[r2SCAN+SOC] CaIrSn(101̄0) (P6̄2m), 12.4 Å slab: work function φ = 2.97 eV
[TM] Cd₂MgS₃ (Cc): theoretical Eg = 1.89 eV
[DFT (PBEsol)] Ta3MnGa2C2 (P3m1) (remark: doubtful): M_tot per cell = 4.487 μB
[hybrid DFT (HSE06)] Sr₂Ca₄La(112̄0) (P3m1), 5.8 Å slab: work function φ = 2.68 eV
[hybrid DFT (HSE06)] ScHf₂N₃(101̄0) (P3̄m1), 5.5 Å slab: work function φ = 4.29 eV
[r2SCAN+D3(BJ)-ATM] Hf₂ZrSeTe₅ (P3m1): formation energy per atom = -1.10 eV per atom
[HSEsol] PtSbSe(010) (Pmn2₁), 15.5 Å slab: density of states within about 0.2 eV of the Fermi energy = 0.377 states/eV per atom
[hybrid DFT (HSE06)] B20 PtAl (P213), Ag substituting for Pt, 1 in 16: density of states within about 0.4 eV of the Fermi energy = 0.087 states/eV per atom
[DFT (PBEsol)] Hf₂Si (I4/mcm), chromium at the hafnium position, 1 in every 16 substituted: density of states within about 0.4 eV of the Fermi energy = 0.490 states/eV per atom
[DFT (r2SCAN)] Ni₂V₂O₇ (C2/m): atomic volume = 11.7 Å³ per atom [observed: Ni2V2O7 (P21/c): volume 11.33 Å³/atom (diffraction)]
[SevenNet-0 (machine-learned potential)] MgZnPb₆S₆Se₂ (Imm2): formation energy per atom = -0.59 eV per atom
[hybrid DFT (HSE06)] LaTl₅Te₄(010) (C2/m), 6.9 Å slab: CBM depth below vacuum = 3.34 eV